crystal  symmetry  case  method  remark  result  expt.
tetragonal Be5Se2Te3  I-4m2  -  DFT (r2SCAN)  -  hole conductivity effective mass (directional harmonic mean) 0.341 m_e  -
CdAlSbSe  R3m  -3.6% biaxial strain in the (0001) plane  DFT (r2SCAN)  -  a 4.196 Å; lattice parameter c 21.76 Å; crystal density 5.107 g cm⁻³; mean nearest-neighbour distance 2.527 Å; d_min(Se–first shell) 2.417 Å; largest Se–ligand distance in the first coordination shell 2.669 Å  -
orthorhombic TaB  Cmcm  biaxial ε∥ = +1.6%, (001) plane  DFT (r2SCAN)  -  volume 11 Å^3/atom  unstrained TaB (Cmcm): volume 11.21 Å³/atom (diffraction)
monoclinic LaGaSe2  Pm  -  hybrid DFT (HSE06)  doubtful: it includes the strain energy of another functional's geometry  formation enthalpy -1.6 eV atom⁻¹  -
trigonal BeMn3Te4  P3m1  -  PBEsol+SOC  not the ground state  total magnetic moment per atom 1.9 μB per atom  -
rhombohedral La2Rh3Ni  R-3m  -  HISS+SOC  -  volume 18 Å^3/atom  -
rhombohedral Cd2Fe3Si  R-3m  biaxial ε∥ = +2.4%, (0001) plane  SevenNet-0 (machine-learned potential)  -  volume 15 Å^3/atom  -
Cd2ZnSeS2  Cmc21  -  DFT (r2SCAN)  -  formation enthalpy -0.8 eV atom⁻¹  -
W2VSe4Te2  P3m1  -  HSE12  -  total magnetic moment per atom 0.1 μB per atom  -
monoclinic Sn2Ge2STe3  Pm  -  DFT (r2SCAN)  doubtful: it includes the strain energy of another functional's geometry  formation enthalpy -0.2 eV atom⁻¹  -
tetragonal Sr3Sc2O5Se  P4/mmm  -  DFT-PBEsol  without LO-TO splitting  highest Γ-point phonon frequency 734 cm-1  -
CaAsN  P21/m  -  hybrid DFT (HSE06)  without LO-TO splitting  highest Γ-point phonon frequency 772 cm-1  -